When BaV2SnO6 (P4/mmm, #123) is calculated with hybrid DFT (HSE06), the highest spin magnetic moment among all atomic sites is 1.155 μB. We ran hybrid DFT (HSE06) on Rb3CrTe4 (I-43m, #217) (-1.5% biaxial strain in the (001) plane, other dimensions held) and found that its highest spin magnetic moment among all atomic sites is 2.923 μB. When GdAgOSe (P4/nmm, #129) (+3% biaxial strain in the (001) plane) is calculated with DFT (PBEsol), the highest spin magnetic moment among all atomic sites is 6.770 μB, the strain energy is 14.48 meV atom⁻¹ and the average in-plane stress (tensile positive) is 4.142 GPa. When SrCu2SbF8 (P-1) is calculated with DFT (PBEsol), the highest spin magnetic moment among all atomic sites is 0.410 μB. When V4O9 (Pnma) (+1.5% uniaxial strain along [010]) is calculated with HISS, the highest spin magnetic moment among all atomic sites is 0.833 μB, the strain energy is 2.333 meV atom⁻¹ and the tension-positive uniaxial stress is 4.276 GPa. When NaCoRhF6 (P312, #149) is calculated with DFT (PBEsol), the highest spin magnetic moment among all atomic sites is 2.612 μB and the 50th-percentile optical transition energy is 6.891 eV. When inverse Heusler Mn2CoAl (F-43m, #216) is calculated with HSE12 (remark: doubtful), the highest spin magnetic moment among all atomic sites is 3.879 μB. When FeS2I (C2/m) (+4.5% biaxial strain in the (001) plane) is calculated with hybrid DFT (HSE06), the highest spin magnetic moment among all atomic sites is 1.298 μB. When CsLiFeS2 (Cmme, #67) (spins up-up-down) is calculated with hybrid DFT (HSE06), the highest spin magnetic moment among all atomic sites is 3.406 μB. We ran LAK on Ca2OsBiO6 (R-3, #148) (remark: doubtful: the run may have ended in a false, metastable or unconverged electronic or spin state) and found that its highest spin magnetic moment among all atomic sites is 0.000 μB. We ran DFT (PBEsol) on ScCrO4 (I41/amd, #141) (started as Fddd) (remark: doubtful: differences from other cells or methods may come from unequal k-meshes, smearings or other settings) and found that its highest spin magnetic moment among all atomic sites is 0.720 μB. When NiFe3O6 (Cmmm, #65) (-4.5% uniaxial strain along [001]) is calculated with DFT (r2SCAN), the highest spin magnetic moment among all atomic sites is 3.848 μB and the tension-positive uniaxial stress is -12.62 GPa. We ran DFT (PBEsol) on a nanosheet of titanium(III) chloride (+2% uniaxial strain along a shortest lattice vector) and found that its highest spin magnetic moment among all atomic sites is 0.000 μB. When Ba2MnB2O6 (C2/m, #12) (spins alternating (010) planes) is calculated with DFT (PBEsol), the highest spin magnetic moment among all atomic sites is 4.108 μB and the total energy relative to the ferromagnetically initialized calculation is -8.72 meV per Mn atom. When MnIn2S2Se2 (C2) (spins parallel) is calculated with hybrid DFT (HSE06), the highest spin magnetic moment among all atomic sites is 4.423 μB. When L12 VPd3 (-1% biaxial strain in the (001) plane) is calculated with DFT (r2SCAN), the highest spin magnetic moment among all atomic sites is 1.645 μB. We ran DFT-LDA on trirutile Ta2VO6 (+1% biaxial strain in the (001) plane) (remark: not the ground state) and found that its highest spin magnetic moment among all atomic sites is 2.322 μB. When Zr5Mn4Ru (P4/mmm, #123) is calculated with DFT-LDA, the highest spin magnetic moment among all atomic sites is 0.701 μB. When MnMoAs2 (Pmn21) (spins parallel) is calculated with DFT (PBEsol), the highest spin magnetic moment among all atomic sites is 2.618 μB, the DOS within ~0.4 eV of EF is 0.533 states/eV per atom and the spin polarisation near the Fermi level is -7.46 %. Measurements on unstrained CuV2O6 (triclinic, P-1) find an ordered moment of 0.72 μB (for Cu, 0 K, powder neutron diffraction with NMR extrapolation). When CuV2O6 (P-1) (-2.4% biaxial strain in the (001) plane) is calculated with DFT (PBEsol), the highest spin magnetic moment among all atomic sites is 0.563 μB, the strain energy is 5.126 meV atom⁻¹ and the average in-plane stress (tensile positive) is -2.497 GPa. We ran DFT (r2SCAN) on NiRhF6 (P312, #149) and found that its highest spin magnetic moment among all atomic sites is 1.795 μB. When VPt2Se3Te3 (Cm, #8) is calculated with hybrid DFT (HSE06), the highest spin magnetic moment among all atomic sites is 1.942 μB. We ran HSEsol on Ca5CrNi2O8 (P4/mmm, #123) and found that its highest spin magnetic moment among all atomic sites is 2.811 μB. Experimentally, unstrained UAu2 (P6/mmm) has an ordered moment of 1 μB (for U, 2 K, magnetometry and neutron diffraction). We ran hybrid DFT (HSE06) on UAu2 (Cmmm, #65) (+2% biaxial strain in the (001) plane) (remark: doubtful: the result may have an error that comes from the set-up or the analysis) and found that its highest spin magnetic moment among all atomic sites is 2.533 μB. When Sr2CrSbO6 (P-1) is measured, the ordered moment is 2.368 μB (for Cr, 2 K, neutron powder diffraction). We ran PBEsol+U on Sr2CrSbO6 (C2/m, #12) (spins parallel) and found that its highest spin magnetic moment among all atomic sites is 2.633 μB. We ran LAK on PbCuF4 (C2/m) and found that its highest spin magnetic moment among all atomic sites is 0.763 μB. When Sr2UCu2S5 (C2/m) is calculated with PBEsol+SOC, the highest spin magnetic moment among all atomic sites is 1.614 μB and the magnitude of the largest atomic orbital magnetic moment is 1.967 μB. We ran HSE12s on VNi2Te6 (C2/m, #12) and found that its highest spin magnetic moment among all atomic sites is 2.042 μB. When Co2Ga2S5 (P63/mmc, #194) is calculated with hybrid DFT (HSE06), the highest spin magnetic moment among all atomic sites is 1.254 μB. We ran r2SCAN+rVV10 on Na2OsCl6 (R-3) (-1.5% biaxial strain in the (0001) plane, other dimensions held) and found that its highest spin magnetic moment among all atomic sites is 1.335 μB, its strain energy is 1.810 meV atom⁻¹ and its average in-plane stress (tensile positive) is -0.870 GPa. We ran DFT (PBEsol) on Ba3NiO4 (R-3c, #167) and found that its highest spin magnetic moment among all atomic sites is 1.244 μB. When GeMn2F6 (P-31m, #162) is calculated with PBEsol+U, the highest spin magnetic moment among all atomic sites is 4.673 μB.